First-principles data

monoclinic Ag-In compound AgIn in C2/m
functional: GGA-PBEsol
average volume per atom: 20.2 A^3/atom

trigonal ordered CdS₀.₅Se₀.₅ in P3m1
functional: PBE+D3(BJ)
ΔH_f: -0.61 eV/atom

stannic selenide, 2D slab, parallel-stacked bilayer, Se on top of Se
functional: HSE06@PBE
computed band-gap energy: 1.27 eV

ordered AlSe₀.₅S₀.₅, 2D slab, bilayer, parallel stacking, Se over S
functional: PBE+D3(BJ)
computed band-gap energy: 1.78 eV

Sc2O3 in P-3m1
functional: GGA-PBE
remark: doubtful: it includes the strain energy of another functional's geometry
ΔH_f: -3.42 eV/atom
experiment: Sc2O3 (Ia-3): formation enthalpy -1908 kJ/mol (298 K, Kubaschewski thermochemical tables)

platinic oxide, 2D slab, 180°-twisted bilayer, O-on-O stacking
functional: GGA-PBE
computed band-gap energy: 1.52 eV

2H-AuAlO2 in P63/mmc
functional: GGA-PBE
average volume per atom: 11.5 A^3/atom

orthorhombic ordered Mg₀.₂₅Cd₀.₇₅Se₀.₅S₀.₅ in Cmm2, superlattice period 1 + 1
functional: MACE-MPA-0 (machine-learned potential)
Voigt–Reuss–Hill shear modulus: 14.79 GPa
Young's modulus (Voigt–Reuss–Hill average): 40.04 GPa
highest phonon frequency at q = 0 for the cell used in the calculation: 291.5 1/cm

K2PtC2 in P-3m1
functional: PET-OMAD-S (machine-learned potential)
ΔH_f: -0.03 eV/atom

BiSbSe₂Te, 2D slab, parallel-stacked bilayer, Se on top of Se
functional: LDA (VWN)
computed direct gap E_g,dir: 0.925 eV

face-centered cubic iridium
functional: GGA-PBEsol
average volume per atom: 14.1 A^3/atom
experiment: volume 14.15 Å³/atom (diffraction)

orthorhombic manganese iron tungsten silicide (MnFeW₂Si₄) in Pmc2₁, superlattice period 2 + 2
functional: GGA-PBEsol
near-Fermi-level density of states (DOS, window half-width ≈ 0.4 eV): 0.633 states/eV per atom
degree of spin polarisation around E_F: -1.48 %
highest spin magnetic moment among all atomic sites: 1.111 Bohr magnetons